Calculated properties

When potassium orthovanadate [I-42m] is calculated with r2SCAN meta-GGA, the a is 5.596 Å, the c-axis lattice parameter is 10.27 Å, the density is 2.398 g/cc and the mean nearest-neighbor separation is 2.066 Å. Experimentally, it has a = 5.93, c = 8.11 Å (β, powder, X-ray diffraction).
When Li2Hg2PSb [R3m] (-1% uniaxial strain along [1-100]) is calculated with r2SCAN meta-GGA, the a is 4.506 Å, the c-axis lattice parameter is 22.26 Å, the density is 7.174 g/cc, the mean nearest-neighbor separation is 2.673 Å, the smallest first-neighbour distance of mercury is 2.616 Å and the maximum first-shell Hg–neighbour separation r_max is 3.148 Å.
When ordered In0.25Ga0.25Al0.5Sb0.5As0.5 [Cm] (+2.4% [010] uniaxial strain) is calculated with HSE06 hybrid DFT, the a is 14.02 Å, the lattice parameter b is 4.349 Å, the c-axis lattice parameter is 7.349 Å, the density is 4.763 g/cc, the mean nearest-neighbor separation is 2.552 Å and the smallest first-neighbour distance of antimony is 2.630 Å.
When Heusler Co2MnGa [Fm-3m] (+1.5% uniaxial strain along [111]) is calculated with r2SCAN meta-GGA, the a is 5.695 Å, the density is 8.721 g/cc, the mean nearest-neighbor separation is 2.456 Å, the smallest first-neighbour distance of gallium is 2.456 Å, the maximum first-shell Ga–neighbour separation r_max is 2.495 Å and the mean transverse strain ε_trans is -0.255 %. Experiment gives unstrained Co2MnGa (Fm-3m) a = 5.764 Å (X-ray diffraction).
When TaNiSi [F-43m] (P = 20 GPa) is calculated with r2SCAN meta-GGA, the a is 5.476 Å, the density is 10.83 g/cc, the mean nearest-neighbor separation is 2.371 Å, the smallest first-neighbour distance of tantalum is 2.371 Å, the maximum first-shell Ta–neighbour separation r_max is 2.371 Å and the volume strain εV is -7.964 %.
When Cu5Sn [P2/m] is calculated with r2SCAN meta-GGA, the a is 3.904 Å, the lattice parameter b is 3.895 Å, the density is 9.189 g/cc, the mean nearest-neighbor separation is 2.546 Å and the mean interatomic distance between tin and its 12 nearest neighbouring atoms is 2.693 Å.
We ran r2SCAN meta-GGA on V5Sn [Cmmm] and found that its a is 4.346 Å, its lattice parameter b is 12.48 Å, its c-axis lattice parameter is 3.196 Å, its density is 7.154 g/cc and its mean nearest-neighbor separation is 2.551 Å.
When BeGeN2 [I-42d] (+2.4% biaxial strain in the (001) plane) is calculated with r2SCAN meta-GGA, the a is 4.283 Å, the c-axis lattice parameter is 8.276 Å, the density is 4.798 g/cc, the mean nearest-neighbor separation is 1.815 Å, the smallest first-neighbour distance of nitrogen is 1.796 Å and the maximum first-shell N–neighbour separation r_max is 1.873 Å.
We ran r2SCAN meta-GGA on ordered Sc0.5In0.5N [P-4m2] (-1.5% [001] uniaxial strain) and found that its a is 3.536 Å, its c-axis lattice parameter is 4.807 Å, its density is 5.188 g/cc, its mean nearest-neighbor separation is 2.121 Å, its smallest first-neighbour distance of nitrogen is 2.104 Å and its maximum first-shell N–neighbour separation r_max is 2.172 Å.
We ran r2SCAN meta-GGA on Sc4Sb3Se [Pmm2] and found that its a is 4.089 Å, its lattice parameter b is 6.821 Å, its c-axis lattice parameter is 7.099 Å, its density is 5.234 g/cc and its mean nearest-neighbor separation is 2.895 Å.
We ran r2SCAN meta-GGA on Al4AsS3 [I4/mmm] and found that its a is 5.177 Å, its c-axis lattice parameter is 10.34 Å, its density is 3.345 g/cc, its mean nearest-neighbor separation is 2.584 Å, its smallest first-neighbour distance of sulfur is 2.584 Å and its maximum first-shell S–neighbour separation r_max is 2.588 Å.
We ran HSE06 hybrid DFT on Rb2HfCl2I4 [C2/m] (-0.5% uniaxial strain along [100]) and found that its a is 13.12 Å, its lattice parameter b is 8.280 Å, its c-axis lattice parameter is 6.851 Å, its density is 4.226 g/cc, its mean nearest-neighbor separation is 2.866 Å and its smallest first-neighbour distance of chlorine is 2.426 Å.